Computed values

formula; space group; system; functional; remark; result; experiment
tetragonal VKO2; P4/mmm; -; PBE; -; net magnetization 0.50 Bohr magnetons per atom; -
tetragonal HfPbBa2O6; P4/mmm; -; optB88-vdW+U; -; calculated band gap 1.14 eV; -
orthorhombic Al2GaAs3; Imm2; -; PBE; -; atomic volume 23.7 Å³/atom; -
trigonal Al2GaInSb4; P3m1; biaxially strained by -2% in the (0001) plane; PET-MAD-S 1.6 (machine-learned potential); without LO-TO splitting; highest-frequency Γ mode without LO–TO splitting 329 1/cm; -
HfTi2TaSi4; Pmmm; at 16 GPa; r2SCAN; -; "a 3.556 Å; unit-cell edge length b 4.270 Å; c 7.439 Å; density ρ 8.344 g cm⁻³; average nearest-neighbor distance 2.546 Å; shortest bond length from Si to its first coordination sphere 2.513 Å"; -
tetragonal Al5P4As; I-4m2; -; GFN1-xTB (tight binding); without LO-TO splitting; highest-frequency Γ mode without LO–TO splitting 424 1/cm; -
rock-salt YSe; Fm-3m; -2.4% biaxial strain in the (001) plane; r2SCAN; -; atomic volume 22.9 Å³/atom; unstrained YSe (Fm-3m): volume 23.76 Å³/atom (diffraction)
ReMoO6; -; sheet, on the lattice of WMoO6; PBE; -; calculated band gap 0.00 eV; -
orthorhombic Ni3PtSi4; Cmc21; uniaxially strained by +0.8% along [010]; WC; -; "near-Fermi-level density of states (DOS, window half-width ≈ 0.4 eV) 0.293 states/eV per atom; elastic strain energy 0.511 meV atom⁻¹; stress along the uniaxial loading direction (positive for tension) 1.318 GPa"; -
rock-salt tantalum monocarbide; -; under uniaxial strain of +3% in the [001] direction, other dimensions fixed; PBE; -; "near-Fermi-level density of states (DOS, window half-width ≈ 0.2 eV) 0.327 states/eV per atom; mean carrier speed at the Fermi energy 9.350 10⁵ m/s; stress along the uniaxial loading direction (positive for tension) 19.52 GPa"; -
monoclinic Sn4Ni3Co; P2/m; -; PBEsol; -; calculated band gap 0.00 eV; -
Ru4Ge3Pb; R3; -; PET-MAD-S 1.6+D3(BJ) (machine-learned potential); -; lowest zone-centre optic mode frequency (negative when imaginary) 91.56 1/cm; -
cubic AlNb4Te8; F-43m; -; PET-OMAD-S (machine-learned potential); -; atomic volume 26.2 Å³/atom; -
tetragonal In2KCP; P4mm; biaxially strained by -2.25% in the (110) plane; PBEsol+SOC; doubtful; near-Fermi-level density of states (DOS, window half-width ≈ 0.2 eV) 0.153 states/eV per atom; -
trigonal NbTaSe2Te2; P3m1; -; r2SCAN+D3(BJ); -; near-Fermi-level density of states (DOS, window half-width ≈ 0.2 eV) 0.889 states/eV per atom; -
cubic cobalt gallate (CoGa2O4); Fd-3m; -; r2SCAN; not the ground state; net magnetization 0.43 Bohr magnetons per atom; -
NaLi2F3; Immm; at 3 GPa; SevenNet-l3i5 (machine-learned potential); -; atomic volume 9.6 Å³/atom; -
rhombohedral Mn3SrCs4F12; R-3m; -; PBE+U; -; atomic volume 19.9 Å³/atom; -
trigonal TiSSe; P3m1; -; optB88-vdW; -; atomic volume 20.8 Å³/atom; -
monoclinic TiHfBr8; P2; -; PBE+D3(BJ); doubtful; harmonic mean of the directional hole effective masses 1.183 m_e; -
monoclinic PtSn2TiSe8; C2/m; -; MACE-MPA-0 (machine-learned potential); -; formation energy from the elements -0.51 eV per atom; -
trigonal Ag2BaSe2; P-3m1; -; SevenNet-l3i5 (machine-learned potential); -; atomic volume 27.5 Å³/atom; -
monoclinic NbZr2HfO8; P2/m; -; MACE-MPA-0 (machine-learned potential); -; atomic volume 11.1 Å³/atom; -
CuPt-ordered InGaSb2; R3m; -; PBE; -; "density ρ 5.343 g cm⁻³; average nearest-neighbor distance 2.740 Å; a 4.545 Å; c 22.31 Å; shortest Ga–X distance (X any atom) 2.691 Å"; -